Q: What does r2SCAN+rVV10 give for Cu(SO2)4(AsF6)2 [P21/c, No. 14]?
A: The V/N is 14.6 Å³/atom.
In the lab, Cu(SO2)4(AsF6)2 (P21/c) shows a volume of 15.56 Å³/atom (diffraction).

Task: estimate the r2SCAN meta-GGA result for Fe2Co2Ge [R-3m].
Answer: shear modulus 89 GPa and modulus of elasticity in tension 230 GPa

Q: What does r2SCAN meta-GGA give for NbPSe [Immm, No. 71]?
A: The net spin moment is 0.00 μ_B/atom.

Q: What does HSE06 hybrid DFT give for delafossite CuCoO2 [R-3m, No. 166]?
A: The computed Eg^dir is 3.26 eV, the ρ is 6.54 g/cm³ and the signed distance to the hull of all other phases (positive above) is 20 meV/atom.

Q: What does HSE06 hybrid DFT give for MgTiWO6 [P3]?
A: The computed Eg is 4.16 eV.

Task: estimate the r2SCAN meta-GGA result for Cr3B2 (chromium boride) [P4/mbm, No. 127].
Answer: maximum local magnetic moment 1.11 μ_B, saturation magnetic polarisation Js 0.09 T, magnitude of the spin polarization at the Fermi level 5 % and energy by which FM order is favored over the best competing order -10.9 meV per magnetic atom

Task: estimate the r2SCAN+rVV10 result for anhydrous carnotite (KUVO6).
Answer: bulk modulus B0 43 GPa

Q: What does r2SCAN meta-GGA give for a (211)-oriented surface of Mn-Fe compound MnFe8 [I4/mmm, No. 139]?
A: The workfunction is 4.28 eV.

Q: What does r2SCAN with spin-orbit coupling, self-consistent give for the Fe-Pd-Pt compound FePdPt [P4mm, No. 99]?
A: The K (self-consistent r2SCAN+SOC) is 3.19 MJ/m³ and the MCA energy per magnetic atom calculated self-consistently with r²SCAN is 0.851 meV.

Q: What does r2SCAN+rVV10 give for BiRu2O5 (bismuth ruthenium oxide) [P-1, No. 2]?
A: The net spin moment is 0.00 μ_B/atom.

Q: What does GGA-PBEsol give for the Ni-Pd-Cd compound NiPd2Cd [P4/mmm, No. 123]?
A: The V/N is 14.5 Å³/atom.

Q: What does r2SCAN+U give for Mn2Au2O5 [C2/m] (remark: the magnetic order is undecided)?
A: The net spin moment is 0.69 μ_B/atom.

Task: estimate the r2SCAN+U result for Ca4MgFe8O17 (calcium magnesium iron oxide) [C2, No. 5].
Answer: V/N 11.8 Å³/atom

Q: What does r2SCAN+rVV10 give for ErCoO3 perovskite(100) (NSP calculation)?
A: The surface energy γ is 2.22 J m-2.

Q: What does r2SCAN meta-GGA give for ZrTi3CrMn3Fe4(20-1) [Cm, No. 8]?
A: The surface energy γ is 2.38 J m-2.

Q: What does r2SCAN+rVV10 give for zinc-blende AlAs [F-43m]?
A: The ρ is 3.72 g/cm³ and the cohesion energy is 4.01 eV/atom.
Experiment gives it a density of 3.76 g/cm³ (zincblende) and a cohesive energy of 774 kJ/mol (zincblende, 298 K, atomization enthalpy from thermochemical data).